Calculated properties

linear response in r2SCAN run on orthorhombic Hf3MgO (Cmcm, No. 63) finished: electron-phonon mass enhancement parameter λ at the r2SCAN level = 0.40
linear response in r2SCAN run on AlB2-type hafnium diboride finished: electron-phonon mass enhancement parameter λ at the r2SCAN level = 0.14
linear response in r2SCAN run on hexagonal Ru3MoY2 (P63/mmc, No. 194) finished: electron-phonon mass enhancement parameter λ at the r2SCAN level = 0.71
linear response in r2SCAN run on monoclinic Pt8LaAs2 (C2/m, No. 12) finished: electron-phonon mass enhancement parameter λ at the r2SCAN level = 0.38
linear response in r2SCAN run on rhombohedral TiScN2 (R-3m, No. 166) finished: electron-phonon mass enhancement parameter λ at the r2SCAN level = 0.45
linear response in r2SCAN run on Cu3Au-type InZr3 finished: electron-phonon mass enhancement parameter λ at the r2SCAN level = 0.43
linear response in r2SCAN run on CsCl-type PdCa (Pm-3m, No. 221) finished: electron-phonon mass enhancement parameter λ at the r2SCAN level = 0.14
linear response in r2SCAN run on LaCoSi3 (I4mm) finished: electron-phonon mass enhancement parameter λ at the r2SCAN level = 0.39
linear response in r2SCAN run on tetragonal CuLaSbO (P4/nmm, No. 129) finished: electron-phonon mass enhancement parameter λ at the r2SCAN level = 0.56
linear response in r2SCAN run on orthorhombic Pd3B (Pnma, No. 62) finished: electron-phonon mass enhancement parameter λ at the r2SCAN level = 0.28
linear response in r2SCAN run on orthorhombic IrGe (Pnma, No. 62) finished: electron-phonon mass enhancement parameter λ at the r2SCAN level = 0.83 [observed: electron–phonon coupling constant 0.78 (polycrystal, by McMillan's formula, McMillan formula from measured Tc and calorimetric Debye temperature)]
linear response in r2SCAN run on tetragonal Pd2SrP2 (I4/mmm, No. 139) finished: electron-phonon mass enhancement parameter λ at the r2SCAN level = 0.52 [observed: electron–phonon coupling constant 0.42 (single crystal, by McMillan's formula)]